First-principles data

According to r2SCAN+D3(BJ), O₂Si (I4̄2d) (ε_[110] = +2%, uniaxial) has a volume of 15 Å³/atom. Measurements on unstrained O2Si (P3121) find a volume of 12.56 Å³/atom (diffraction).
At the HSE06 hybrid DFT level, GeSn₃Ta₄ (Cm) shows a volume of 19 Å³/atom.